{"compound": "Au2SrBaSb2", "space_group": "P-3m1, #164", "method": "r2SCAN+rVV10", "formation energy [eV per atom]": -1.0}
{"compound": "MnCu3LiS4", "space_group": "P-43m, #215", "method": "r2SCAN", "formation energy [eV per atom]": -0.6}
{"compound": "Sr2GeSe4", "space_group": "P21/m", "method": "r2SCAN+rVV10", "formation energy [eV per atom]": -1.5}
{"compound": "Ta4Nb3Cr", "space_group": "P4/mmm", "method": "r2SCAN", "formation energy [eV per atom]": 0.1}
{"compound": "C14H12O4S8", "space_group": "P-1", "method": "r2SCAN+rVV10", "formation energy [eV per atom]": -0.1}
{"compound": "CeAu2In4", "space_group": "Pnma", "method": "r2SCAN", "formation energy [eV per atom]": -0.5}
{"compound": "UTl2RbCl6", "space_group": "R3, #146", "method": "r2SCAN+U", "formation energy [eV per atom]": -1.8}
{"compound": "AuTaF6", "space_group": "R-3", "method": "r2SCAN", "formation energy [eV per atom]": -2.7}
{"compound": "monazite-type SmPO4", "method": "r2SCAN", "formation energy [eV per atom]": -3.3, "experimental value": "formation enthalpy = -3.396 eV/atom (monazite, powder, 298.15 K, high temperature drop solution calorimetry)"}
{"compound": "Mn2CeGe4O12", "space_group": "P4/nbm, #125", "method": "r2SCAN+U", "formation energy [eV per atom]": -2.3}
{"compound": "AuLa2Te", "space_group": "Cmcm, #63", "method": "r2SCAN+rVV10", "formation energy [eV per atom]": -1.3}
{"compound": "Zn2CoLa", "space_group": "R3m, #160", "method": "r2SCAN", "formation energy [eV per atom]": -0.1}